{"compound": "BaSrAl4O8", "space_group": "#1", "method": "r2SCAN", "effective mass of electrons [m_e]": 0.44}
{"compound": "Mn2CoGe", "space_group": "#216", "method": "HSE06", "calculated E_g [eV]": 0.00}
{"compound": "Cs2SrMgBi2", "space_group": "P-4m2", "method": "HSE06", "a-axis length [Å]": 5.396, "c-axis length [Å]": 9.156, "density [g/cm³]": 4.956, "average nearest-neighbor distance [Å]": 3.523}
{"compound": "Cs2SiP2", "space_group": "Ibam", "method": "r2SCAN", "lowest optical phonon frequency at Γ (imaginary shown as negative) [cm^-1]": 37.89, "average high-frequency dielectric constant": 5.095, "static refractive index n(0) averaged over directions": 2.257}
{"compound": "bismuth phosphate (BiPO4)", "space_group": "#63", "method": "r²SCAN+rVV10", "atomic volume [Å³/atom]": 13.2, "measured": "BiPO4 (P21/m): volume = 13.44 Å³/atom (diffraction)"}
{"compound": "KLiPdCl6", "space_group": "#149", "system": "-1.6% (11-20) biaxial strain", "method": "PET-OMat-S (machine-learned potential)", "atomic volume [Å³/atom]": 27.3}
{"compound": "ordered Mg0.5Zn0.5O", "space_group": "#15", "method": "PBEsol", "lowest optical phonon frequency at Γ (imaginary shown as negative) [cm^-1]": -122.6}
{"compound": "InGa5As6", "space_group": "#115", "method": "PBEsol", "remark": "without LO-TO splitting", "top zone-centre optical mode [cm^-1]": 271}
{"compound": "SrGe4O9", "space_group": "C2", "system": "on the lattice of CaGe4O9", "method": "HSE06", "calculated E_g [eV]": 5.35}
{"compound": "ZrRh2Au", "space_group": "P4/mmm", "system": "on the lattice of ZrRh2Cu", "method": "r2SCAN", "average nearest-neighbor distance [Å]": 2.718, "average distance from the Au site to its 12 nearest neighbors [Å]": 2.757}
{"compound": "MgZr3N", "space_group": "#47", "method": "HISS", "atomic volume [Å³/atom]": 19.0}
{"compound": "Sb4SSeTe4", "space_group": "#6", "method": "PET-OMAD-S+D3(BJ) (machine-learned potential)", "formation enthalpy [eV per atom]": -0.16}
{"compound": "ordered Mg0.8Hg0.2O", "space_group": "#87", "method": "mBEEF", "effective mass of electrons [m_e]": 0.33}
{"compound": "RuPt", "space_group": "#187", "method": "LAK", "formation enthalpy [eV per atom]": 0.12}
{"compound": "GaSb4As5", "space_group": "#8", "method": "r2SCAN", "remark": "doubtful", "hole conductivity effective mass (directional harmonic mean) [m_e]": 0.701}
{"compound": "Sc3GaAl2N6", "space_group": "#156", "method": "PBEsol", "atomic volume [Å³/atom]": 12.4}